DFT results

K3O13U4 (I4/mmm, No. 139) by r²SCAN => largest atomic magnetic moment 0.44 μ_B, volume magnetization μ_0M 0.00 T, absolute spin polarisation at the Fermi level 0.0 %, E(lowest non-FM order) − E(FM) -1 meV per magnetic atom
FeO3V (R3c, No. 161) by r²SCAN => largest atomic magnetic moment 3.70 μ_B, volume magnetization μ_0M 0.70 T, absolute spin polarisation at the Fermi level 100 % [experiment: FeO3V (phase not stated): saturation moment per atom 0.03 μB (4.2 K, at 11 kG, weak net moment, vibrating coil magnetometer)]
dipotassium molybdate (Fd-3m, No. 227) by HSE => computed bandgap 6.3 eV
Al2Te6Zn3 (Pmm2, No. 25) by HSEsol => computed bandgap 1.5 eV
SbSeBr (Pnma) by HSEsol => volume 29 Å³/atom
tetragonal LaOCl (P4/nmm) by r²SCAN => ΔH_f -3.5 eV per atom [experiment: formation enthalpy -3.502 eV/atom (powder, average of published experimental values)]
GeLuRu (Pnma, No. 62) by GGA-PBE => computed bandgap 0.0 eV
CsRbSe (Pnma) by HSE06, on r2SCAN+rVV10's cells => pressure derivative of the HSE06 energy gap 250.1 meV per GPa
KFeSiO4 (P63) by r2SCAN+U => ρ_calc 2.89 g cm⁻³, decomposition energy ΔE_d (compound minus competing phases) -11 meV atom⁻¹
Cl6LuNa3 (P21/c, No. 14) by HSE => computed bandgap 6.6 eV
Cs2HNiO5P (Ama2, No. 40) by a learned potential, on a structure that the potential relaxed and DFT didn't => MLIP-relaxed volume (no DFT relaxation) 16.22 Å³/atom, MLIP formation energy (MLIP-relaxed structure, no DFT relaxation) -2.008 eV per atom, MLIP energy above competing phases (MLIP-relaxed structure, no DFT relaxation) 63 meV atom⁻¹
Cl6Fr2KSb (Fm-3m, No. 225) by HSEsol => computed min. direct gap 4.13 eV, computed band gap including spin-orbit coupling 3.99 eV, ρ_calc 3.92 g cm⁻³, decomposition energy ΔE_d (compound minus competing phases) 13 meV atom⁻¹
EuY2O4 (Fd-3m) by r²SCAN => ΔH_f -3.6 eV per atom
Cs2RuH6Te (P-3m1) by r²SCAN => ΔH_f -0.1 eV per atom
Fe4Ga4Ge2Mn2Sc (Immm, No. 71) by r²SCAN => largest atomic magnetic moment 2.69 μ_B, volume magnetization μ_0M 0.78 T, absolute spin polarisation at the Fermi level 12 %, E(lowest non-FM order) − E(FM) 37.8 meV per magnetic atom
Mn4Co3GaC (P4/nmm) by r²SCAN => volume 12 Å³/atom
Li5Tl3Br12 (P1) by r2SCAN+rVV10 => total magnetic moment per atom 0.0 Bohr magnetons per atom
AsMnNTh (P4/nmm, No. 129) by r2SCAN+rVV10 => volume 19 Å³/atom
cesium tetraiodoaluminate (I41/amd, No. 141) by HSE => computed min. direct gap 4.26 eV
LiMn2CuP2 (P4222) by a study of an altermagnet's splitting in HSE06 (with r2SCAN's k-mesh correction) (remark: from a coarse k-mesh) => average altermagnetic spin splitting (HSE06) 0.124 eV
As3SbSe6 (P21, No. 4) by r²SCAN => ΔH_f -0.2 eV per atom
cesium hexafluorohafnate (Fm-3m, No. 225) by r²SCAN => computed bandgap 8.3 eV
Zr3TiRh2 (Fmm2) by r²SCAN => largest atomic magnetic moment 0.84 μ_B, volume magnetization μ_0M 0.08 T, absolute spin polarisation at the Fermi level 14 %, E(lowest non-FM order) − E(FM) 56 meV per magnetic atom
O8PaTh3 (Cmmm, No. 65) by r2SCANh => volume 14 Å³/atom